Simulation summary

Q: What does PBE give for the point defect Si_C^{0} (next to 1 Hf and 3 Si) in HfSiC2 [P3m1] (32-atom cell, from the pure elements)?
A: The defect formation enthalpy ΔHf is 1.4 eV.

Task: estimate the PBEsol result for the point defect Ga_Ge in Pd2SrGe2 [I4/mmm] (1 in 10).
Answer: substitution energy 0.0 eV

Q: What does PBE give for Sn2Pb3Ca2Sb [P-4m2]?
A: The density of states within about 0.4 eV of the Fermi energy is 0.491 states/eV per atom.

Q: What does PBE give for GaAl2In3N6 [P31m]?
A: The me* is 0.13 m₀.

Task: estimate the PBE result for the point defect W_Ti^{0} in CuWTi [P3m1] (27-atom cell).
Answer: average nearest-neighbor outward relaxation at the defect site -0.005 Å and maximum host-atom displacement 0.047 Å

Q: What does rev-vdW-DF2 give for a (100)-oriented CoMnCaP2 surface [I-4m2] (5.7 Å film) (remark: doubtful: it includes the strain energy of another functional's geometry)?
A: The surface energy γ is 2.0 J/m².

Experimentally, NbPO5 (P4/n) has a volume of 11.97 Å³/atom (diffraction).
Q: What does PBEsol give for niobium oxyphosphate [P4/nmm]?
A: The cell volume per atom is 12 Å³/atom.

Q: What does PBE give for the (0001) surface of h-MgO [P63/mmc] (6.3 Å film)?
A: The nearest-neighbor distance averaged over all atoms is 2.034 Å, the distance between the top and bottom atomic planes of the slab is 4.296 Å and the minimum nearest-neighbour distance is 2.034 Å.

Q: What does PBEsol give for the (001) surface of zabuyelite (Li2CO3) [C2/c] (5.8 Å film)?
A: The ionization energy is 5.8 eV.

Task: estimate the HSE06 result for a thin (0001)-oriented layer of germania (about 10 Å thick, with Se for the outermost O) (remark: doubtful: the step to a band edge, which was taken from another method's bands, may not hold here).
Answer: ionization energy 5.7 eV

Q: What does PBEsol give for the point defect O_i^{0} in ordered Sn0.5Ge0.25Si0.25O2 [Cmm2] (48-atom cell, from the pure elements)?
A: The defect formation enthalpy ΔHf is 2.5 eV.

Q: What does r2SCAN+D4 give for a (001)-oriented rock salt lanthanum antimonide surface [Fm-3m] (6.5 Å film)?
A: The surface energy γ is 0.6 J/m².

Task: estimate the optB88-vdW result for the point defect Vac_S^{0} (site 2 of 6) in ordered W0.5Mo0.5S1.5Se0.5 [P3m1] (36-atom cell).
Answer: calculated widest band gap in the vicinity of the Fermi level 0.456 eV and calculated occupied-unoccupied gap 0.456 eV

Q: What does PBE give for SnBiAuPt [P3m1]?
A: The density is 12.51 g/cm^3, the nearest-neighbor distance averaged over all atoms is 2.807 Å, the mean separation ⟨d⟩ between platinum and its 8 closest neighbors is 2.843 Å and the mean separation ⟨d⟩ between gold and its 8 closest neighbors is 2.952 Å.

Measurements on NiB (Cmcm) find a volume of 8.02 Å³/atom (diffraction).
Task: estimate the PET-OMat-S (machine-learned potential) result for nickel monoboride [Cmcm].
Answer: cell volume per atom 8 Å³/atom

Task: estimate the GFN1-xTB (tight binding) result for Al5GaAs3P3 [Pmm2].
Answer: Hill-averaged shear modulus GH 33.41 GPa, modulus of elasticity (Hill average) 86.19 GPa, maximum phonon frequency at Γ (simulation cell) 412.6 1/cm, mixing energy relative to GaAl5As6 and GaAl5P6 in the Pmm2 structure -27.28 meV atom⁻¹, νH 0.290 and hardness (Vickers, empirical estimate) 5.045 GPa